Calculated properties

## intermetallic Au₂Al (space group C2/m)
PBEsol results
volume per atom: 16.6 Å^3/atom

## indium selenoiodide (space group C2/m)
LDA results
volume per atom: 32.2 Å^3/atom
measured: InSeI (I41/a): volume 36.45 Å³/atom (diffraction)

## fluorite-type PtIn₂, ε_biax = -2.4% in the (111) plane
HSE06 results
volume per atom: 21.4 Å^3/atom
measured: unstrained PtIn2 (Fm-3m): volume 21.37 Å³/atom (diffraction)

## Cd1 Cu2 S2 Si1 Te2 (space group C2)
r²SCAN+D3(BJ)-ATM results
volume per atom: 22.9 Å^3/atom

## Sb4 Se3 (space group R-3m)
rev-vdW-DF2 results
volume per atom: 29.2 Å^3/atom

## Al2O3 (space group R3m), -1.2% biaxial strain in the (10-10) plane
HSE06 results
volume per atom: 8.9 Å^3/atom
measured: unstrained Al2O3 (R-3c): volume 8.48 Å³/atom (diffraction)

## intermetallic K₂PbSnBi₂ (space group P3m1)
LDA results
volume per atom: 36.2 Å^3/atom

## strontium peroxide (space group Immm), at 10 gigapascals
r2SCAN results
volume per atom: 13.9 Å^3/atom
measured: SrO2 (I4/mmm) at ambient pressure: volume 13.76 Å³/atom (diffraction)